Computed values

Experiment gives unstrained ZnWO4 (P2/c) a volume of 11.07 Å³/atom (293 K, diffraction).
Task: estimate the PBEsol result for ZnWO4 (P2/c) (-1% biaxial strain in the (010) plane).
Answer: V/N 11 Å³ per atom

Q: What does r2SCAN give for rhombohedral Al2Ga4PSb5 (R3) ((10-10) plane strained biaxially by -3%)?
A: The V/N is 26 Å³ per atom.

Q: What does PBEsol give for Cs4Au2PAs (Amm2)?
A: The V/N is 34 Å³ per atom.

Task: estimate the SevenNet-0+D3(BJ) (machine-learned potential) result for Pb2AlNbO6 (Fm-3m) (+1.2% uniaxial strain along [110]).
Answer: V/N 12 Å³ per atom

Task: estimate the PBEsol result for hexagonal Sc3Sb2Te (P63/mmc) (uniaxial [1-100] strain of +1%).
Answer: V/N 25 Å³ per atom

In the lab, HgSe (F-43m) shows a volume of 27.98 Å³/atom (diffraction).
Q: What does r2SCAN give for zincblende mercuric selenide (F-43m)?
A: The V/N is 30 Å³ per atom.

When CF4 (C2/c) at ambient pressure is measured, the volume is 13.28 Å³/atom (diffraction).
Q: What does LDA give for monoclinic tetrafluoromethane (C2/c) (P = 4 GPa)?
A: The V/N is 9 Å³ per atom.

Q: What does PBEsol give for monoclinic ZrNaPO5 (C2/c)?
A: The V/N is 13 Å³ per atom.

Q: What does MACE-MPA-0 (machine-learned potential) give for trigonal PtIrBaO6 (P312)?
A: The V/N is 16 Å³ per atom.

Q: What does PBEsol give for monoclinic GaZnRh2Ti2 (C2/m)?
A: The V/N is 15 Å³ per atom.

Q: What does r2SCAN give for monoclinic Bi3In3Te5Se (Cm)?
A: The V/N is 35 Å³ per atom.

Task: estimate the rVV10 result for orthorhombic Fe2OTeCl2 (Pmmn) (P = 1 GPa).
Answer: V/N 19 Å³ per atom

Task: estimate the r2SCAN result for tetragonal Al2Rh3Mo (P4/mmm) (uniaxial [001] strain of -0.75%).
Answer: V/N 14 Å³ per atom

Task: estimate the r2SCAN result for trigonal RhLiSe2 (P-3m1).
Answer: V/N 18 Å³ per atom

When unstrained C6H16O14 (P-1) is measured, the volume is 7.50 Å³/atom (295 K, diffraction).
Task: estimate the rVV10 result for triclinic C6H16O14 (P-1) ((001) plane strained biaxially by -0.5%).
Answer: V/N 7 Å³ per atom

Q: What does r2SCAN give for tetragonal GaCuMg4 (I422) (P = 6 GPa)?
A: The V/N is 17 Å³ per atom.

Task: estimate the PBEsol result for rhombohedral FeIn2BiO6 (R3) (remark: not the ground state).
Answer: V/N 13 Å³ per atom

Q: What does PET-MAD-S 1.6 (machine-learned potential) give for LaZn2GeC (Cmcm) (-0.8% biaxial strain in the (001) plane)?
A: The V/N is 17 Å³ per atom.

Q: What does SCAN+rVV10 give for BaB2GeO6 (R-3)?
A: The V/N is 12 Å³ per atom.

Task: estimate the rigid-ion Morse (force field) result for tetragonal BST 50/50 (P4/mmm) ((001) plane strained biaxially by +1.6%).
Answer: V/N 13 Å³ per atom

As measured, unstrained C3H5N3O8 (Cmc21) has a volume of 10.48 Å³/atom (293 K, diffraction).
Q: What does r2SCAN+D3(BJ) give for orthorhombic C3H5N3O8 (Cmc21) ((001) plane strained biaxially by -0.5%)?
A: The V/N is 10 Å³ per atom.

Task: estimate the PBEsol result for tetragonal SnAu4 (I4/m).
Answer: V/N 18 Å³ per atom

Task: estimate the HSE06 result for La2TaNbO8 (C2) (+1.6% biaxial strain in the (100) plane).
Answer: V/N 14 Å³ per atom

Task: estimate the PET-MAD-S 1.6+D3(BJ) (machine-learned potential) result for orthorhombic GaY3O6 (Cmc21).
Answer: V/N 13 Å³ per atom